Calculated properties

Compound & Symmetry & Method & Remark & E$_{form}$ [eV atom⁻¹] & observed \\
\hline
Sr$_{2}$Pd$_{3}$Ge & R-3m & vdW-DF-cx & - & -0.76 & - \\
Hf$_{3}$S$_{2}$Se$_{3}$Te & P3m1 & optB88-vdW & doubtful: it includes the strain energy of another functional's geometry & -1.42 & - \\
Sc2InS & R3m & r²SCAN & - & -1.31 & - \\
As$_{3}$PTe$_{6}$ & Pm & BEEF-vdW & - & 0.06 & - \\
ordered C$_{2}$Ge$_{1.5}$Si$_{1.5}$ & Imm2 & HSE06 & doubtful: it includes the strain energy of another functional's geometry & 0.48 & - \\
ordered Ba$_{2}$Al$_{0.5}$Ga$_{0.5}$Te$_{4}$ & Pm & r²SCAN & - & -1.39 & - \\
CdZn$_{2}$SeS$_{2}$ & Cc & MS-B86bl & doubtful: it includes the strain energy of another functional's geometry & -0.63 & - \\
chalcopyrite zinc tin diarsenide & I-42d & rev-vdW-DF2 & - & -0.16 & formation enthalpy = -58.6 kJ/mol \\
Sr$_{3}$Sc$_{4}$O$_{9}$ & R-3 & r2SCAN+rVV10 & - & -3.60 & - \\
B$_{7}$NAs$_{6}$ & R3 & RPA@r2SCAN & - & -0.11 & - \\
AgAlTe2 & P-4m2 & GGA-PBEsol & - & -0.27 & - \\
CsH$_{2}$N & P1 & r²SCAN & - & -0.40 & CsH2N (P4/nmm): formation enthalpy = -118.4 kJ/mol (powder, 298.15 K, National Bureau of Standards selected thermochemical value) \\
Fe$_{2}$PdPtNi$_{4}$B$_{4}$ & Amm2 & HSE06 & - & -0.15 & - \\
Cu$_{2}$AlBSe$_{4}$ & I-4 & vdW-DF3-opt1 & doubtful: it includes the strain energy of another functional's geometry & -0.35 & - \\
LaGaSeS & Pm & MACE-MPA-0 (machine-learned potential) & - & -1.40 & - \\
Hf$_{2}$ZrC$_{2}$N & I4mm & PET-OMAD-S (machine-learned potential) & - & -1.36 & - \\
WFe5 & P-62m & LDA & doubtful: it includes the strain energy of another functional's geometry & -0.11 & - \\
CdSc4P4S & R3m & WC & - & -0.92 & - \\
AgSn$_{2}$ & I4/mcm & LDA & doubtful: it includes the strain energy of another functional's geometry & 0.01 & - \\
ordered Cd$_{0.2}$Zn$_{0.8}$S$_{0.6}$Se$_{0.4}$ & R3m & GGA-PBEsol & - & -0.70 & - \\
HfSi (hafnium monosilicide) & Fm-3m & MS2 & - & -0.45 & HfSi (Pnma): formation enthalpy = -142 kJ/mol (298 K) \\
Hf$_{5}$Hg & P4/mmm & r²SCAN & - & -0.04 & - \\
MgNiIn & I4mm & GGA-PBEsol & - & -0.14 & - \\
PbGe$_{7}$ & P3m1 & MS-B86bl & doubtful: it includes the strain energy of another functional's geometry & 0.12 & - \\
D019 MoIr$_{3}$ & - & GGA-PBEsol & - & -0.35 & - \\
CsIrS2 & R-3m & r²SCAN & - & -0.83 & - \\
TePI & P3m1 & LDA & - & -0.17 & - \\
CaSr4 & R-3m & GGA-PBEsol & - & 0.01 & - \\
GaAl3N2P2 & Pm & GGA-PBEsol & - & -0.73 & - \\
NbRu$_{3}$Al$_{2}$ & Cmmm & BEEF-vdW & - & -0.65 & - \\
ordered MnAlSi$_{0.25}$Ge$_{0.75}$ & I4mm & HSE06 & doubtful & -0.09 & - \\
TaTiCN & Imm2 & r2SCAN+rVV10 & doubtful: it includes the strain energy of another functional's geometry & -0.88 & - \\